Simulation summary

At the DFT-PBE level, orthorhombic SrPbNd4O8 (Amm2) ((010) biaxial strain, ε = +1.5%) shows a largest local magnetic moment (spin contribution) of 2.887 Bohr magnetons and an average in-plane stress (σxx + σyy)/2 (tensile > 0) of 2.712 GPa.
According to DFT-r2SCAN, Ba2ScMn3O7 (Pmmm) has a largest local magnetic moment (spin contribution) of 4.140 Bohr magnetons.
At the WC level, a sheet of MnI2 (remark: not the ground state) shows a largest local magnetic moment (spin contribution) of 4.448 Bohr magnetons.
At the DFT-HSE06 level, tetragonal CrZrCN (P4/mmm) shows a largest local magnetic moment (spin contribution) of 2.473 Bohr magnetons.
According to SCAN, cubic Y2Mn2O7 (Fd-3m) (+1.5% (001) biaxial strain, out-of-plane dimension fixed) has a largest local magnetic moment (spin contribution) of 2.814 Bohr magnetons.
According to PBE+U, orthorhombic Li2La2Cr3O10 (Immm) has a largest local magnetic moment (spin contribution) of 2.090 Bohr magnetons.
According to PBE+U, orthorhombic Gd2Ru3Ga9 (Cmcm) has a largest local magnetic moment (spin contribution) of 6.930 Bohr magnetons.
According to DFT-PBEsol, rhombohedral MnSe (R-3m) has a largest local magnetic moment (spin contribution) of 4.074 Bohr magnetons.
According to AM05, rhombohedral NiO (R-3m) ((0001) biaxial strain, ε = +1.5%) has a largest local magnetic moment (spin contribution) of 1.266 Bohr magnetons. Measurements on unstrained NiO (rhombohedral, R-3m) find an ordered moment of 2 μB (for Ni, neutron diffraction).
According to PBE+U, cubic perovskite RbMnF3 has a largest local magnetic moment (spin contribution) of 4.544 Bohr magnetons, a G_VRH of 33.09 GPa, a VRH Young's modulus of 84.72 GPa, a Poisson's ratio (Voigt–Reuss–Hill average) of 0.280, a polycrystalline longitudinal elastic wave velocity vl of 5.144 km/s and a transverse elastic wave velocity in the polycrystal of 2.843 km/s. In the lab, it shows a shear modulus of 34 GPa (cubic perovskite), a Poisson's ratio of 0.284 (perovskite, 300 K, Hill average of measured single-crystal constants, ultrasonic pulse), a longitudinal speed of sound of 5.115 km/s (perovskite, 300 K, Hill average of measured single-crystal constants, ultrasonic pulse) and a transverse speed of sound of 2.81 km/s (perovskite structure, polycrystal).
According to DFT-PBE, MgCo7O8 (P3m1) (+1.5% uniaxial strain along [0001]) (remark: not the ground state) has a largest local magnetic moment (spin contribution) of 2.552 Bohr magnetons, a strain energy of 1.149 meV per atom and a uniaxial stress (tension positive) of 2.156 GPa.
At the HSE03 level, Mn3GaP (Pm-3m) (remark: not the ground state) shows a largest local magnetic moment (spin contribution) of 3.646 Bohr magnetons.
According to r2SCAN+D3(BJ), orthorhombic VOCl (Pmmn) (+2.25% (001) biaxial strain, out-of-plane dimension fixed) has a largest local magnetic moment (spin contribution) of 1.545 Bohr magnetons, a strain energy of 10.77 meV per atom and an average in-plane stress (σxx + σyy)/2 (tensile > 0) of 4.515 GPa. In the lab, unstrained VOCl (Pmmn) shows an ordered moment of 1.3 μB (for V, 2 K, neutron powder diffraction).
According to DFT-r2SCAN, monoclinic V2Ni2O3F9 (C2) has a largest local magnetic moment (spin contribution) of 1.770 Bohr magnetons.
According to SCAN, rutile-type MnF2 (+3.6% (001) biaxial strain, out-of-plane dimension fixed) (remark: not the ground state) has a largest local magnetic moment (spin contribution) of 4.543 Bohr magnetons. Measurements on unstrained MnF2 (rutile, P42/mnm) find an ordered moment of 5 μB (for Mn).
According to DFT (LDA), monoclinic TiVO4 (P2_1/c) (+1.5% (001) biaxial strain, out-of-plane dimension fixed) has a largest local magnetic moment (spin contribution) of 0.828 Bohr magnetons, a strain energy of 6.883 meV per atom and an average in-plane stress (σxx + σyy)/2 (tensile > 0) of 7.855 GPa.